First-principles data

According to rev-vdW-DF2, Sc2Ge2Te5 (P-3m1) (+0.75% biaxial strain parallel to (0001)) has a calculated lowest direct bandgap of 0.765 eV.
According to HSE06@PBE, defect chalcopyrite CdAl2S4 (I-4) (+2% biaxial strain in the (110) plane, other dimensions held) has a calculated lowest direct bandgap of 3.858 eV. Experimentally, unstrained CdAl2S4 (I-4) has a band gap of 3.94 eV (single crystal, 85 K, transmittance and reflectance).
According to DFT (PBE), ZrC2O6 (C222) has a mass per unit volume of 3.078 g cm⁻³, a mean nearest-neighbor separation of 1.446 Å, a unit-cell edge length a of 4.274 Å, a lattice parameter b of 9.520 Å, a lattice constant c of 5.602 Å and an average distance from the C site to its 4 nearest neighbors of 1.401 Å.
According to DFT (PBEsol), Zr3N2O3 (Cmc21) (-2% biaxial strain parallel to (100)) has a calculated lowest direct bandgap of 2.669 eV.